[DFT (r2SCAN)] Mn5Fe4As2Se5 in C2/m: energy of formation = -0.6 eV/atom
[r2SCAN, with independent particles] Co4PtGa5 in P4/m, gap: HSE06: thickness for an optical density of 3 at 193 nm = 38 nm, film's refractive index n at 193 nm = 2.49, film's extinction coefficient k at 193 nm = 2.67
[r2SCAN's bands fitted to HSE06's (with spin-orbit coupling)] Zn2AuInTe4 in I-42m, temperature: 600, bands: hse06, carriers: holes, doping: 19: band gap of the bands used, in HSE06 with spin-orbit coupling = 0.79 eV
[hybrid DFT (HSE06)] LaVO4 (lanthanum vanadate) in P21/c: theoretical band gap = 5.2 eV; vs expt.: optical gap 3.4 eV (roughly, from a Tauc plot that assumes an indirect gap, at room temperature, by diffuse reflectance, on a polycrystal)
[hybrid DFT (HSE06)] PtSiS in Pbca: theoretical band gap = 1.8 eV
[a learned potential, on a structure that the potential relaxed and DFT didn't] Ti3O2N2 in Cmmm: volume by a learned potential, on a structure that it relaxed and DFT didn't = 10.24 Å³ per atom, formation energy by a learned potential, on a structure that it relaxed and DFT didn't = -2.306 eV per atom, energy above rivals by a learned potential, on a structure that it relaxed and DFT didn't = 119 meV per atom
[r2SCAN+rVV10] ThZr6Ni7In3PbBi3 in R3: bulk modulus = 121 GPa
[DFT (r2SCAN)] Sr2Ir2O7 in Fd-3m: density = 7.87 g/cm³, energy above competing phases = 70 meV/atom, cohesive energy = 5.13 eV/atom, states at Fermi level = 0.55 per eV per atom
[hybrid DFT (HSE06)] LiBa6ScTe4S6 in P-3: theoretical least direct gap = 1.13 eV
[DFT (r2SCAN)] Li2CN2 (lithium cyanamide) in I4/mmm: electronic permittivity = 2.63, lowest optical vibration = 290 cm⁻¹, highest vibration at Γ, with the longitudinal shift = 2215 cm⁻¹, polar coupling factor 1/ε∞ − 1/ε0 = 0.181
[r2SCANh] Bi2ZnO4 in P42/mbc: net moment = 0.0 μB/atom
[rev-vdW-DF2] Cs3Au7 in P-1: volume = 30 Å³/atom